Computed values

1. Li2HgGeS2Se2 (Fmm2): BEEF-vdW computed minimum direct band gap 1.124 eV
2. VMnCo6 (P-6m2): rVV10 cell volume per atom 10.8 Å^3/atom
3. Mg₃Tm (Pm3̄m, no. 221), in the unit cell of TmIn₃: HSE06 hybrid DFT density of electronic states g(E) within roughly 0.2 eV on either side of the Fermi level 0.572 states/eV per atom, spin polarization P close to the Fermi level -0.14 %, maximum site-projected spin moment 1.057 μ_B
4. Pd6Au5Ag (P2/m): DFT (PBEsol) cell volume per atom 15.7 Å^3/atom
5. CuFe₄Ta₅ (P4/mmm, no. 123): optB88-vdW magnetic moment per atom 0.34 μ_B/atom
6. wolframite InO₄Ta: HSE06 hybrid DFT minimum first-shell distance around O 1.890 Å, maximum first-shell O–neighbour separation r_max 2.131 Å
7. CoIn2 (Fddd), +1.5% uniaxial strain along [001], other dimensions held: MACE-MPA-0 (machine-learned potential) E_strained − E_unstrained 1.942 meV/atom, uniaxial stress σ (positive in tension) 2.207 GPa
8. C₂GeSi (P3m1, no. 156), pressure: 8 GPa: GFN1-xTB (tight binding) conduction-band effective mass 0.78 m₀
9. N₂OZr₂ (I4/mmm, no. 139): evGW0@r2SCAN computed Eg 2.94 eV
10. AlGaO₃ (C2/c, no. 15), +1.6% biaxial strain parallel to (001), zero out-of-plane strain: LAK computed Eg 3.74 eV [measured: AlGaO3 (alloy, R-3c): band gap 6.45 eV (film, XPS energy-loss onset)]
11. Cr₃RuTa₂ (R3̄m, no. 166): r2SCAN+SOC density of electronic states g(E) within roughly 0.2 eV on either side of the Fermi level 1.250 states/eV per atom
12. Hf2OsIn (P4/mmm), on the lattice of Hf2FeIn: HSE12 (remark: doubtful) average Fermi velocity 4.283 10⁵ m/s
13. Ba₆O₈Sn (Fm3̄m, no. 225), +3% (001) biaxial strain: HSE06 hybrid DFT computed Eg 2.74 eV
14. ClPTe (P3m1, no. 156): PBEsol+D3 C33 50.45 GPa, C44 22.24 GPa, ν_VRH 0.249
15. ClLuSe (Pmmn, no. 59): HSE06+D3 computed Eg 3.23 eV
16. Li₂O₂Sr (P3̄m1, no. 164): MACE-MPA-0 (machine-learned potential) (remark: without LO-TO splitting) highest-frequency Γ mode without LO–TO splitting 485 cm^-1
17. Li₈O₈PbSn (Amm2, no. 38): MACE-MPA-0 (machine-learned potential) cell volume per atom 11.3 Å^3/atom
18. Sn6Ge5Si (P3m1), -2.4% biaxial strain in the (0001) plane: DFT (PBEsol) computed Eg 0.00 eV
19. CoCl2 (P-3m1): r2SCAN+rVV10 compression modulus 30 GPa [measured: CoCl2 (R-3m): bulk modulus 22.9 GPa]
20. Rb₃Te₄V (I4̄3m, no. 217): PET-OMAD-S (machine-learned potential) (remark: without LO-TO splitting) highest-frequency Γ mode without LO–TO splitting 303 cm^-1
21. GeNiTi (P6̄2m, no. 189), -1.6% (101̄0) biaxial strain: PET-MAD-S 1.6 (machine-learned potential) cell volume per atom 13.5 Å^3/atom
22. Sc₃Zn₅ (Cmmm, no. 65): TM (remark: doubtful: it includes the strain energy of another functional's geometry) formation energy -0.29 eV/atom
23. BaLuLiS2Te (Cmcm): PET-MAD-S 1.6+D3(BJ) (machine-learned potential) (remark: without LO-TO splitting) highest-frequency Γ mode without LO–TO splitting 426 cm^-1
24. CaRuPb2O6 (R-3), +3% uniaxial strain along [1-100]: PET-OMat-S (machine-learned potential) cell volume per atom 14.4 Å^3/atom